At the PBE level, Cr2NbHf2C5 (R3m) (ferromagnetic (10-10) sheets with alternating magnetization) shows a total magnetic moment per atom of 0.0 μ_B/atom.
According to AM05, Fe2Ni (I4/mmm) has a total magnetic moment per atom of 1.8 μ_B/atom.
According to PBEsol, MnPtGa (P63/mmc) (+1% uniaxial strain along [1-100]) has a total magnetic moment per atom of 1.1 μ_B/atom. As measured, MnPtGa (P63/mmc) has a net moment of 1.1 μB/atom (saturated by a field of about 0.5 T along c, from 2 to 50 K, by magnetometry, on a single crystal).
According to PBEsol, FeNaBr4 (P4/mmm) has a total magnetic moment per atom of 0.0 μ_B/atom.
According to PBEsol, GaMnCu2Te4 (I-4) (under biaxial strain of +1.6% in the (001) plane, other dimensions fixed) has a total magnetic moment per atom of 0.5 μ_B/atom.
At the PBE level, a 2D sheet of NbCrTe4 (under an in-plane biaxial strain of +4%) shows a total magnetic moment per atom of 0.4 μ_B/atom.
According to PBEsol, CuFeLi2O4 (I-4m2) (-1.5% [001] uniaxial strain) has a total magnetic moment per atom of 0.5 μ_B/atom.
According to PBEsol, thiospinel Cr2FeS4 (pressurized to 2.5 GPa) has a total magnetic moment per atom of 0.3 μ_B/atom. When Cr2FeS4 (spinel, Fd-3m) at ambient pressure is measured, the saturation moment per atom is 0.214 μB.
At the PBE level, Fe2Pd3 (I4/mmm) shows a total magnetic moment per atom of 1.4 μ_B/atom.
According to LDA, MgCrPBr (Pmm2) has a total magnetic moment per atom of 1.0 μ_B/atom.
At the PBEsol level, NbRuO4 (Cmmm) (+2.4% (100) biaxial strain) shows a total magnetic moment per atom of 0.1 μ_B/atom.
At the PBEsol level, Mn4LiNaS8 (F-43m) (-0.5% (110) biaxial strain) shows a total magnetic moment per atom of 0.7 μ_B/atom.
According to LDA, AlRuBi2O6 (C2/m) has a total magnetic moment per atom of 0.0 μ_B/atom.
At the LDA level, FeSbS4 (Cmmm) shows a total magnetic moment per atom of 0.0 μ_B/atom.
According to PBEsol, VNbO4 (Cmmm) (at 16 GPa) has a total magnetic moment per atom of 0.3 μ_B/atom.
At the PBE+U level, MnRb2I6O18 (R-3) shows a total magnetic moment per atom of 0.1 μ_B/atom.
At the PBE level, La2MnAlO6 (P4/mmm) shows a total magnetic moment per atom of 0.3 μ_B/atom.
At the PBEsol level, In2Co3Mn3 (P-4m2) shows a total magnetic moment per atom of 1.7 μ_B/atom.
According to PBE, CuCo (P-6m2) has a total magnetic moment per atom of 0.8 μ_B/atom.
At the LDA (VWN) level, L10 MnPt (remark: not the ground state) shows a total magnetic moment per atom of 2.1 μ_B/atom.
According to r2SCAN, VSO3F (P21/c) has a total magnetic moment per atom of 0.3 μ_B/atom.
According to PBEsol, ReNbS2Se2 (P-6m2) has a total magnetic moment per atom of 0.1 μ_B/atom.
At the PBE+D3(BJ) level, PtVSSe3 (P3m1) (+1.6% (0001) biaxial strain) shows a total magnetic moment per atom of 0.2 μ_B/atom.
According to PBE+U, Cr4KF13 (I-4) has a total magnetic moment per atom of 0.0 μ_B/atom.
According to PBE, Mg7MnAs4 (P-42m) has a total magnetic moment per atom of 0.3 μ_B/atom.
According to PBE, Cr2YLaO6 (R3) (pressurized to 7.5 GPa) has a total magnetic moment per atom of 0.0 μ_B/atom.
According to AM05, FeNi3B2 (Fmm2) (+2% uniaxial strain along [010]) (remark: not the ground state) has a total magnetic moment per atom of 0.3 μ_B/atom.
At the PBEsol level, VSe (Cmcm) shows a total magnetic moment per atom of 0.0 μ_B/atom.
At the PBEsol level, Ni3O4 (I41/amd) (on the lattice of Mn3O4) (remark: doubtful: the cells may be in different spin or electronic states, so their differences needn't come from the stated change) shows a total magnetic moment per atom of 0.0 μ_B/atom.
According to LDA, Bi2MnSe2Te2 (R3m) (+1% (0001) biaxial strain) has a total magnetic moment per atom of 0.7 μ_B/atom.
According to r2SCAN, AlCr3Li4O8 (C2) has a total magnetic moment per atom of 0.2 μ_B/atom.
At the PBE level, CrHfN2 (P-3m1) shows a total magnetic moment per atom of 0.6 μ_B/atom.